DFT results

CuCNS [P63mc] | GGA-PBEsol (remark: without LO-TO splitting) | highest zone-center phonon frequency: 2200 cm-1; vs lab value: CuCNS (3-layer polytype, R3m): highest zone-centre phonon 2173 cm⁻¹ (powder, Raman)
Hg5S2SeTe2 [R3m] | PET-OMat-S (machine-learned potential) (remark: without LO-TO splitting) | highest zone-center phonon frequency: 248 cm-1
IrMo3 [Pm-3n], at 7.5 GPa | BEEF-vdW (remark: without LO-TO splitting) | highest zone-center phonon frequency: 282 cm-1
SnB2TiS6 [R-3] | SevenNet-l3i5 (machine-learned potential) (remark: without LO-TO splitting) | highest zone-center phonon frequency: 820 cm-1
Ru6ZrP4 [P-6m2] | GGA-PBEsol (remark: without LO-TO splitting) | highest zone-center phonon frequency: 467 cm-1
AuAg3TeSe [R3], +1.6% (0001) biaxial strain | r²SCAN (remark: without LO-TO splitting) | highest zone-center phonon frequency: 202 cm-1
CsLaIn2I6 [R3], +1.6% biaxial strain in the (0001) plane, other dimensions held | r²SCAN (remark: without LO-TO splitting) | highest zone-center phonon frequency: 124 cm-1
rutile (titanium dioxide), applied [110]–[001] shear of +3.6% | r²SCAN (remark: without LO-TO splitting) | highest zone-center phonon frequency: 812 cm-1; vs lab value: unstrained TiO2 (rutile, P42/mnm): highest zone-centre phonon 826 cm⁻¹ (B2g, highest Raman-active mode)